Simulation summary

niobium(IV) selenide, free-standing 2D crystal, both in-plane lattice constants changed by +1.5% / GFN1-xTB (tight binding) / electronic density of states near the Fermi level (within about 0.2 eV) 1.598 states/eV per atom / ΔE vs. the undeformed cell 2.559 meV/atom / average in-plane stress (tensile positive) 0.828 N/m
scandium orthoaluminate (space group R3m, No. 160), uniaxial strain ∥ [112̄0]: +2% / PBE / reciprocal of the direction-averaged inverse hole effective mass 0.918 m₀
In4GaAlN6 (space group P3m1) / PET-MAD-S 1.6 (machine-learned potential) / lowest q = 0 optical phonon frequency ν_opt (minus sign if imaginary) 52.34 cm⁻¹
4H-carborundum (space group P6₃mc, No. 186), +1.6% equibiaxial strain in (112̄0) / GW (G0W0 from PBE) / calculated band gap 2.85 eV [experiment: unstrained SiC (4H polytype, P63mc): band gap = 3.26 eV]
Ge3 Si2 Sn1 (space group I4̄m2, No. 119), sheared by +3.6% between the [100] and [001] axes / HSE06 (remark: doubtful: it includes the strain energy of another functional's geometry) / ΔE vs. the undeformed cell 5.799 meV/atom
tungsten sulfide selenide (space group P6̄m2, No. 187) / PBE+D3(BJ) / length of lattice vector a 3.215 Å / lattice constant c 24.95 Å / calculated density 8.771 g/cm3 / nearest-neighbor distance averaged over all atoms 2.462 Å
rock-salt TiN (space group Fm-3m), -1% biaxial strain in the (110) plane / RPBE / electronic density of states near the Fermi level (within about 0.2 eV) 0.433 states/eV per atom / average band velocity magnitude at EF 6.878 10⁵ m/s / ΔE vs. the undeformed cell 3.411 meV/atom / avg. in-plane stress (+ = tension) -5.628 GPa
SrAl4 (space group I4/mmm), +3% uniaxial strain along [001] / PBE / cell volume per atom 22.7 Å³ per atom
cubic caesium antimonide (space group Fm3̄m, No. 225), +2.4% equibiaxial strain in (110) / PBE (remark: without LO-TO splitting) / highest-frequency Γ mode without LO–TO splitting 66 cm⁻¹
rorisite (CaFCl) / PET-OMat-S+D3(BJ) (machine-learned potential) / cell volume per atom 17.0 Å³ per atom [experiment: volume = 17.23 Å³/atom (diffraction)]
SiGe5N8 (space group Cc), -2.4% biaxial strain in the (001) plane / PET-OMat-S (machine-learned potential) / cell volume per atom 12.0 Å³ per atom
Mo2 Nb1 Ta1 (space group C2/m, No. 12) / PBEsol / calculated density 11.85 g/cm3 / nearest-neighbor distance averaged over all atoms 2.742 Å / length of lattice vector a 5.594 Å / lattice parameter b 8.912 Å / lattice constant c 2.790 Å / angle β between the conventional lattice vectors a and c 110.2 deg